DFT results

crystal & space group & method & remark & result & lab value \\
\hline
tetragonal MgNi2Pr2 & P4/mbm & DFT (r2SCAN) & - & pressure derivative of the highest mode frequency 3.5 cm-1/GPa; −d ln ω_max/d ln V 0.99; minimum mode Grüneisen parameter γ_min (ω ≥ 50 cm-1) 0.4; elastic bulk modulus 62 GPa & - \\
orthorhombic Si4Y5 & Pnma & DFT (r2SCAN) & - & pressure derivative of the highest mode frequency 2.5 cm-1/GPa; −d ln ω_max/d ln V 0.55; minimum mode Grüneisen parameter γ_min (ω ≥ 50 cm-1) 0.48; elastic bulk modulus 77 GPa & - \\
matlockite-type ClOSm & - & DFT (r2SCAN) & - & pressure derivative of the highest mode frequency 5.0 cm-1/GPa; −d ln ω_max/d ln V 0.83; minimum mode Grüneisen parameter γ_min (ω ≥ 50 cm-1) 0.58; elastic bulk modulus 83 GPa & - \\
monoclinic K3Mo2NaO8 & C2/c & DFT (r2SCAN) & - & pressure derivative of the highest mode frequency 4.6 cm-1/GPa; −d ln ω_max/d ln V 0.15; elastic bulk modulus 30 GPa & - \\
AgTiF6 & P-1 & DFT (r2SCAN) & - & pressure derivative of the highest mode frequency 0.8 cm-1/GPa; −d ln ω_max/d ln V 0.02; minimum mode Grüneisen parameter γ_min (ω ≥ 50 cm-1) -0.8; elastic bulk modulus 18 GPa & - \\
orthorhombic MnNbP & Pnma & DFT (r2SCAN) & - & pressure derivative of the highest mode frequency 3.3 cm-1/GPa; −d ln ω_max/d ln V 1.49; minimum mode Grüneisen parameter γ_min (ω ≥ 50 cm-1) 1.28; elastic bulk modulus 181 GPa & - \\
HfTi5N5 & C2/m & DFT (r2SCAN) & - & pressure derivative of the highest mode frequency 3.2 cm-1/GPa; −d ln ω_max/d ln V 1.20; minimum mode Grüneisen parameter γ_min (ω ≥ 50 cm-1) 0.45; elastic bulk modulus 246 GPa & - \\
monoclinic O6Sr2TeZn & C2/m & DFT (r2SCAN) & - & pressure derivative of the highest mode frequency 6.8 cm-1/GPa; −d ln ω_max/d ln V 1.30; minimum mode Grüneisen parameter γ_min (ω ≥ 50 cm-1) 0.2; elastic bulk modulus 141 GPa & - \\
CaCu5-type YFe5 & P6/mmm & DFT (r2SCAN) & In frozen waves, with the same functional and other k-points, the mode nearest to the one at 67 cm⁻¹ lies at 81, so that frequency is doubtful & pressure derivative of the highest mode frequency 4.9 cm-1/GPa; −d ln ω_max/d ln V 1.87; minimum mode Grüneisen parameter γ_min (ω ≥ 50 cm-1) -0.1; elastic bulk modulus 118 GPa & - \\
tetragonal AuBaSn3 & I4mm & DFT (r2SCAN) & - & pressure derivative of the highest mode frequency 5.7 cm-1/GPa; −d ln ω_max/d ln V 1.90; minimum mode Grüneisen parameter γ_min (ω ≥ 50 cm-1) 1.7; elastic bulk modulus 56 GPa & - \\
trigonal Ba3N4O9Si6 & P3 & DFT (r2SCAN) & - & pressure derivative of the highest mode frequency 6.4 cm-1/GPa; −d ln ω_max/d ln V 0.55; minimum mode Grüneisen parameter γ_min (ω ≥ 50 cm-1) 0.18; elastic bulk modulus 90 GPa & - \\
trigonal AlCu2GaO4 & P-3m1 & DFT (r2SCAN) & - & pressure derivative of the highest mode frequency 4.8 cm-1/GPa; −d ln ω_max/d ln V 1.05; minimum mode Grüneisen parameter γ_min (ω ≥ 50 cm-1) -1.8; elastic bulk modulus 173 GPa & - \\
3R-AlCuO2 & - & DFT (r2SCAN) & - & pressure derivative of the highest mode frequency 4.7 cm-1/GPa; −d ln ω_max/d ln V 1.09; minimum mode Grüneisen parameter γ_min (ω ≥ 50 cm-1) -0.5; elastic bulk modulus 181 GPa & bulk modulus = 200 GPa (high-pressure X-ray diffraction) \\
tetragonal Al4Fe3Mn & P4/mmm & DFT (r2SCAN) & - & pressure derivative of the highest mode frequency 4.6 cm-1/GPa; −d ln ω_max/d ln V 1.70; minimum mode Grüneisen parameter γ_min (ω ≥ 50 cm-1) 1.3; elastic bulk modulus 129 GPa & - \\
rhombohedral GaInO4Zn & R3m & DFT (r2SCAN) & - & pressure derivative of the highest mode frequency 5.3 cm-1/GPa; −d ln ω_max/d ln V 1.49; minimum mode Grüneisen parameter γ_min (ω ≥ 50 cm-1) -0.4; elastic bulk modulus 181 GPa & - \\
hexagonal MoSe8W3 & P-6m2 & r2SCAN+rVV10 & - & pressure derivative of the highest mode frequency 2.0 cm-1/GPa; −d ln ω_max/d ln V 0.22; minimum mode Grüneisen parameter γ_min (ω ≥ 50 cm-1) 0.2; elastic bulk modulus 39 GPa & - \\
monoclinic LaO3V & P2_1/c & r2SCAN+U & - & pressure derivative of the highest mode frequency 5.8 cm-1/GPa; −d ln ω_max/d ln V 1.51; minimum mode Grüneisen parameter γ_min (ω ≥ 50 cm-1) -1.9; elastic bulk modulus 177 GPa & - \\
Ag2Ga2SeS3 & C2 & DFT (r2SCAN) & - & pressure derivative of the highest mode frequency 7.7 cm-1/GPa; −d ln ω_max/d ln V 1.42; minimum mode Grüneisen parameter γ_min (ω ≥ 50 cm-1) 0.61; elastic bulk modulus 65 GPa & - \\
Sr6Fe(CN2)2N3 & P21212 & DFT (r2SCAN) & - & pressure derivative of the highest mode frequency 5.1 cm-1/GPa; −d ln ω_max/d ln V 0.15; minimum mode Grüneisen parameter γ_min (ω ≥ 50 cm-1) 0.11; elastic bulk modulus 61 GPa & - \\
rhombohedral Ni3Se2 & R32 & DFT (r2SCAN) & - & pressure derivative of the highest mode frequency 4.4 cm-1/GPa; −d ln ω_max/d ln V 1.88; minimum mode Grüneisen parameter γ_min (ω ≥ 50 cm-1) 1.08; elastic bulk modulus 117 GPa & - \\
marcasite-type As2Ru & Pnnm & DFT (r2SCAN) & - & pressure derivative of the highest mode frequency 2.5 cm-1/GPa; −d ln ω_max/d ln V 1.34; minimum mode Grüneisen parameter γ_min (ω ≥ 50 cm-1) 0.46; elastic bulk modulus 161 GPa & - \\
Cs2CrO4 & Pnma & DFT (r2SCAN) & - & pressure derivative of the highest mode frequency 7.5 cm-1/GPa; −d ln ω_max/d ln V 0.20; minimum mode Grüneisen parameter γ_min (ω ≥ 50 cm-1) 0.02; elastic bulk modulus 25 GPa & - \\
rhombohedral O6RhScSr3 & R-3c & DFT (r2SCAN) & - & pressure derivative of the highest mode frequency 4.7 cm-1/GPa; −d ln ω_max/d ln V 0.94; minimum mode Grüneisen parameter γ_min (ω ≥ 50 cm-1) 0.67; elastic bulk modulus 124 GPa & - \\
orthorhombic Fe3Ni4 & Immm & DFT (r2SCAN) & - & pressure derivative of the highest mode frequency 3.1 cm-1/GPa; −d ln ω_max/d ln V 2.11; minimum mode Grüneisen parameter γ_min (ω ≥ 50 cm-1) 1.0; elastic bulk modulus 196 GPa & - \\